Calculated properties

According to r2SCAN+rVV10 shifted to the HSE06 gap, C10H6N8 (#14) has a n (λ = 589 nm, E at 31° to a) of 1.55, a refractive index at 589 nm at 25° to the c axis of 2.08 and a refractive index along the b axis at 589 nm of 2.16.
According to r²SCAN, V2MnIr2CuGa2 (#115) has a V 3d electron count per atom (filled states) of 3.9, a DOS-weighted average of E − EF over occupied V 3d states of -2.42 eV, a Mn 3d electron count per atom (filled states) of 5.7, a DOS-weighted average of E − EF over occupied Mn 3d states of -2.62 eV, an Ir 5d electron count per atom (filled states) of 8.0 and a DOS-weighted average of E − EF over occupied Ir 5d states of -3.82 eV.
At the r2SCAN+rVV10 level, Rb2Mg3S4 (rubidium magnesium sulfide) (#72) shows an avg. Bader charge (Rb) of 0.83 e, an avg. Bader charge (Mg) of 1.66 e and an avg. Bader charge (S) of -1.66 e.
According to r²SCAN, Fe3PdAs8 (iron palladium arsenide) (#10) has a Fe 3d electron count per atom (filled states) of 7.0, a DOS-weighted average of E − EF over occupied Fe 3d states of -1.90 eV, a Pd 4d electron count per atom (filled states) of 9.0, a DOS-weighted average of E − EF over occupied Pd 4d states of -4.19 eV, an As 4s electron count per atom (filled states) of 1.7 and a DOS-weighted average of E − EF over occupied As 4s states of -11.15 eV.
According to r²SCAN, BaMgH4 (barium magnesium hydride) (#63) has a pressure derivative of the band gap of -34.7 meV/GPa, a theoretical ∂Eg/∂(ln V) of 1.27 eV, a theoretical volume deformation potential of the minimum direct band gap of 1.45 eV and a B of 36.6 GPa.
At the r2SCAN+rVV10 level, C9H8N2O7 (Fdd2) shows a m*h,b of 8.2 m₀, a mh* (∥ c) of 25 m₀ and an effective mass of holes in the a direction of 39 m₀.
At the r2SCAN+rVV10 shifted to the HSE06 gap level, Li3CeTe3 (lithium cerium telluride) (#148) shows a direct absorption onset at α = 1 μm⁻¹ of 3.64 eV, a theoretical energy difference ΔE (absorption onset minus band gap) of 1.03 eV, a direct absorption onset at α = 10 μm⁻¹ of 4.16 eV, a coefficient of direct absorption for 589 nm light of 0.00 per μm and an ideal solar cell efficiency η (thickness L = 0.5 μm, direct absorption) of 0.7 %.
At the r²SCAN level, Pt3Cu2Au (Fddd) shows a reflectance at 450 nm of 60 %, a reflectance at 550 nm of 65 %, a reflectance at 633 nm of 69 % and a reflectance at 650 nm of 69 %.
At the r²SCAN level, UWC2 (uranium tungsten carbide) (#62) (remark: metallic, and in good metals electrons carry most of the heat) shows a K/G of 1.65, a vl of 5.61 km s⁻¹, a S-wave velocity VS of 3.25 km s⁻¹, an average elastic wave velocity vm of 3.61 km s⁻¹, a T_Debye of 460 K and a minimum lattice thermal conductivity of 1.2 W/(m K).
According to r²SCAN, SrCu4Zn4 intermetallic (#87) (remark: elastically unstable) has an elastic tensor component C11 of 91.9 GPa, an elastic tensor component C12 of 94.6 GPa, an elastic tensor component C13 of 48.5 GPa, an elastic tensor component C33 of 178 GPa, an elastic tensor component C44 of 17.6 GPa and an elastic tensor component C66 of 57.9 GPa.
According to r²SCAN, Bi14WO24 (bismuth tungsten oxide) (#1) has a pressure derivative of the band gap of -65.4 meV/GPa, a theoretical ∂Eg/∂(ln V) of 3.03 eV, a theoretical volume deformation potential of the minimum direct band gap of 3.11 eV and a B of 46.4 GPa.
At the r2SCAN+U level, Y2Cr2O7 (yttrium chromium oxide) (#12) shows a Vzz(Y) of 6.50 ×10²¹ V/m², an EFG asymmetry parameter η at the Y site of 0.77, a Vzz(Cr) of -0.76 ×10²¹ V/m², an EFG asymmetry parameter η at the Cr site of 0.97, a magnitude of the Cr quadrupole coupling constant of 2.77 MHz and a frequency of the uppermost Cr NQR line of 1.59 MHz.
According to r2SCAN+rVV10, C30H18O6 (#2) has a VB1–VB2 splitting of 0.61 eV.
According to r2SCAN+rVV10, C5H6Br2N2 (#64) has a volume of 12.5 Å³/atom. In experiments on it, the volume is 13.01 Å³/atom (293 K, diffraction).
According to r²SCAN, Zn4AsNI2 (I-4) has a VB1–VB2 splitting of 0.00 eV.
At the r²SCAN level, CaSc5Ga6 intermetallic (#12) shows an average interband contribution to Im(ε) in the 800–2500 nm range of 29.
According to r²SCAN, Zr12Co6Sn intermetallic (#204) has a volume of 19.3 Å³/atom.
At the r2SCAN+U level, Co2O(PO4) (#15) shows a Vzz(P) of 1.11 ×10²¹ V/m² and an EFG asymmetry parameter η at the P site of 0.06.
According to r²SCAN, ScAsTe (#62) has an energy above the ground-state hull of 53 meV atom⁻¹, an atomization energy per atom of 4.16 eV atom⁻¹, a ρ_calc of 6.09 g/cm3 and a ΔEf with SOC of -1.098 eV atom⁻¹.
According to HSE06, Ba2RuAuN (barium ruthenium gold nitride) (#123) has a theoretical E_gap of 0.00 eV.
At the HSE06 level, LiHfSnS4 (lithium hafnium tin sulfide) (#74) shows a theoretical E_gap with SO coupling of 0.00 eV.
At the r²SCAN level, Ba3Sr2Pd intermetallic (#71) shows a magnitude of the Pd quadrupole coupling constant of 5.52 MHz and a frequency of the uppermost Pd NQR line of 1.58 MHz.
According to r²SCAN, FrSeO2F (#11) has a volume of 24.2 Å³/atom.
At the r²SCAN level, Pt3Sn2Sb (platinum tin antimonide) (#63) shows a volume of 20.4 Å³/atom.